Simulation summary

| compound | space group | system | functional | remark | computed VBM–CBM gap [eV] | measured |
|---|---|---|---|---|---|---|
| tetragonal CsO2 | I4/mmm | - | WC | - | 0.00 | - |
| YInGa$_2$N$_4$ | I-4 | - | vdW-DF-cx | - | 1.29 | - |
| Ni2Cu | P-3m1 | - | r2SCAN+rVV10 | - | 0.00 | - |
| NbV2S3 | R32 | - | DFT-LDA | - | 0.00 | - |
| InBN2 | P-4m2 | -0.75% biaxial strain in the (110) plane | BLYP | - | 1.07 | - |
| Sr2InTaO6 | Fm-3m | on the lattice of Sr2FeTaO6 | r2SCAN meta-GGA | - | 5.12 | unstrained Sr2InTaO6 (P21/c): band gap 3.84 eV (powder, diffuse reflectance) |
| Li$_2$AgCl$_3$ | Immm | - | HSE06 hybrid DFT | - | 4.10 | - |
| Ni$_3$AuSn$_2$ | P-3m1 | - | HSE06 hybrid DFT | - | 0.00 | - |
| TaW$_2$Mo$_2$ | I4/mmm | - | LDA (VWN) | - | 0.00 | - |
| WMo$_2$ | Fd-3m | - | optB86b-vdW | - | 0.00 | - |
| Mg2EuAs2 | P-3m1 | -0.5% biaxial strain in the (0001) plane | DFT (PBEsol) | - | 0.00 | - |
| CdMnS2 | Pmm2 | - | GW (G₀W₀@HSE06) | not the ground state | 1.98 | Mn0.5Cd0.5S (alloy): optical gap 2.24 eV (powder, direct-gap plot, (αhν)^2, diffuse reflectance Tauc plot) |